Calculated properties

orthorhombic LiBiZr₂Se₆ (space group Pmm2), at 0.5 GPa / GGA-PBEsol / a-axis length: 5.129 Å / lattice parameter b: 10.31 Å / unit-cell parameter c: 5.306 Å / theoretical density: 5.160 g/cm³ / mean nearest-neighbor separation: 2.579 Å / minimum distance from Bi to its nearest neighbors: 2.785 Å
orthorhombic NiSO₄ (nickelous sulfate) (space group Cmcm) / GGA-PBEsol / a-axis length: 5.143 Å / lattice parameter b: 7.835 Å / unit-cell parameter c: 6.243 Å / theoretical density: 4.086 g/cm³ / mean nearest-neighbor separation: 1.568 Å; vs experiment: a = 5.155, b = 7.842, c = 6.338 Å (diffraction, on the paper's own axes), density 4.01 g/cm³ (orthorhombic (I), X-ray density, X-ray diffraction)